DFT results

evGW0@r2SCAN run on MgK2ZnF6 [Fm-3m] finished: theoretical lowest direct band-gap energy E_dir = 11.06 eV
HSE run on tetragonal Si2CGe [No. 122], (001) in-plane biaxial strain of -0.75% finished: theoretical lowest direct band-gap energy E_dir = 1.253 eV
r2SCANh run on Al2NP [P3m1], -1% biaxial strain in the (0001) plane finished: theoretical lowest direct band-gap energy E_dir = 0.611 eV
LDA run on rhombohedral Mg2Ga3AlO8 [No. 160] finished: theoretical lowest direct band-gap energy E_dir = 3.093 eV
HSEsol run on trigonal GaPSiSe [No. 156] finished: theoretical lowest direct band-gap energy E_dir = 2.253 eV
HISS run on triclinic GaPSSe3 [No. 1], +1.5% equibiaxial strain in (001), other strain components zero finished: theoretical lowest direct band-gap energy E_dir = 3.410 eV
r²SCAN run on chalcopyrite AgAlTe2 finished: theoretical lowest direct band-gap energy E_dir = 1.682 eV [measured: band gap = 2.27 eV (300 K, room-temperature measurement quoted from Tell et al.)]
DD-r2SCANH run on trigonal Cs2NaTa3O9 [No. 164] finished: theoretical lowest direct band-gap energy E_dir = 3.804 eV
DD-r2SCANH run on rhombohedral Ba3Sc4O9 [No. 148], (11-20) in-plane biaxial strain of +1.5% finished: theoretical lowest direct band-gap energy E_dir = 6.090 eV
HSE run on tetragonal Ga2Se2Te [No. 109], +4.5% equibiaxial strain in (100), other strain components zero finished: theoretical lowest direct band-gap energy E_dir = 2.176 eV
GGA-PBEsol run on monoclinic Na2LiS3 [No. 8] finished: theoretical lowest direct band-gap energy E_dir = 1.817 eV
HISS run on rhombohedral Cd5SeTe4 [No. 160], fixed Hg5SeTe4 cell finished: theoretical lowest direct band-gap energy E_dir = 1.566 eV [measured: unstrained Cd5SeTe4 (alloy, F-43m): band gap = 1.43 eV (photoluminescence)]